DFT results

compound & symmetry & case & method & remark & result & experiment \\
\hline
Cu$_{3}$Sn & P6$_{3}$/mmc & at 3 GPa & WC & doubtful: the k-mesh, or the interpolation on it, may be too coarse & mean density of states in a window of roughly ±0.2 eV centred on E$_{F}$ 0.294 states/eV per atom & - \\
S$_{2}$Sn & - & atomically thin sheet & GLLB-SC & - & calculated bandgap energy 2.82 eV & - \\
HfO$_{4}$Si & Cmmm & on the lattice of GeSiO4 & CHGNet 0.3.0 (machine-learned potential) & without LO-TO splitting & highest Γ-point phonon frequency 1036 cm^-1 & unstrained HfO4Si (I41/amd): highest zone-centre phonon = 1018 cm⁻¹ (Raman spectroscopy) \\
MgPbSSe & R3m & at 2 GPa & PBE & - & volume 26.9 Å³/atom & - \\
spinel CuGa$_{2}$O$_{4}$ & Fd$\bar{3}$m & - & HSE06 & - & net magnetization 0.14 μ_B/atom & - \\
La$_{2}$O$_{4}$Zn & I4/mmm & - & PBEsol & - & volume 13.6 Å³/atom & - \\
AgCu7O4 & P2/m & - & PBEsol & - & volume 13.1 Å³/atom & - \\
Ge$_{2}$NiPt & Pmn2$_{1}$ & +1% biaxial strain in the (001) plane & PBEsol & - & volume 14.9 Å³/atom & - \\